DFT results

| formula | symmetry | system | method | remark | average volume per atom [Å3/atom] | measured |
|---|---|---|---|---|---|---|
| C5As4 | R3c | - | rev-vdW-DF2 | - | 21 | - |
| In2Te2S3 | C2/m | - | r²SCAN+D3(BJ) | - | 28 | - |
| Sr2FeNbO6 | C2/m | +1.2% strain applied along the [010] axis | HSE | not the ground state | 13 | - |
| Rb3ReO4 | Imm2 | - | r²SCAN | - | 22 | - |
| SrIr2P2 | I4/mmm | +1.5% strain applied along the [110] axis | HSE | - | 19 | - |
| Mg6S5Se | C2/m | - | r²SCAN | - | 18 | - |
| Sr2Fe2BiAsN | Cm | - | PET-OMat-S (machine-learned potential) | - | 21 | - |
| Na3BiSe4 | Cmmm | - | GGA-PBEsol | - | 25 | - |
| δ-GaSe | P63mc | +2.4% uniaxial strain along [1-100] | r²SCAN+D3(BJ) | - | 25 | unstrained GaSe (P63mc): volume = 24.41 Å³/atom (diffraction) |
| stannite Cu2ZnGeS4 | I-42m | +3% uniaxial strain along [001] | PET-OMat-S (machine-learned potential) | - | 19 | - |
| In5N2P2Sb | R3m | at a pressure of 3 GPa | SevenNet-l3i5+D3(BJ) (machine-learned potential) | - | 22 | - |
| Hf2CrMn3 | R-3m | -1.2% biaxial strain in the (10-10) plane | PET-OMat-S (machine-learned potential) | - | 14 | - |
| TiVO4 | I41md | -1% strain applied along the [100] axis | r²SCAN | - | 10 | - |
| Sr2Mo2CP2 | C2/m | (100) in-plane biaxial strain of -1% | GGA-PBEsol | - | 19 | - |
| In4Al2P5As | P3m1 | (0001) in-plane biaxial strain of +1.6% | GFN1-xTB (tight binding) | - | 25 | - |
| MgAu5Ag2 | I4/mmm | (100) in-plane biaxial strain of -1.5% | EAM (force field) | - | 17 | - |
| SnWS2Se2 | C2/m | - | r²SCAN+rVV10 | - | 23 | - |
| Ti2PSb | P63/mmc | -2% uniaxial strain along [11-20] | GGA-PBEsol | - | 17 | - |
| rhombohedral SmOF | - | - | SevenNet-l3i5 (machine-learned potential) | - | 15 | - |
| Ti3PbO | Pm-3m | - | SevenNet-0 (machine-learned potential) | - | 15 | - |
| Ga2Al5As4Bi3 | R3m | - | optPBE-vdW | - | 28 | - |
| KAlSeTe | I212121 | - | PET-OMat-S (machine-learned potential) | - | 34 | - |
| Si9C7 | P3m1 | at 2 GPa | r²SCAN+rVV10 | - | 11 | - |
| U3Si2C2 | I4/mmm | - | HSE | doubtful: it relaxed to a cell whose proportions differ from the given one's by over 8% | 17 | - |
| CoNiAu2Sn8 | Cmmm | - | MACE-MPA-0 (machine-learned potential) | - | 23 | - |
| LaNiO3 | Imma | (001) in-plane biaxial strain of -1.5% | SOGGA | - | 11 | unstrained LaNiO3 (R-3c): volume = 11.25 Å³/atom (diffraction) |
| Hf3Ge2 | P4/mbm | at 10 GPa | PET-OMAD-S (machine-learned potential) | - | 17 | - |
| Bi | Pnma | at a pressure of 4 GPa | GGA-PBEsol | - | 30 | Bi (R-3m) at ambient pressure: volume = 34.99 Å³/atom (4 K, diffraction) |
| C4Cl3CoO4Sn | R3 | - | PET-OMat-S+D3(BJ) (machine-learned potential) | - | 20 | - |
| OsTlBr6 | R-3m | -1.5% strain applied along the [11-20] axis | GGA-PBEsol | - | 30 | - |
| NaSbTe2 | R3m | - | r²SCAN | - | 32 | - |
| MgHf2Ni4Al | P-3m1 | - | PET-OMat-S (machine-learned potential) | - | 15 | - |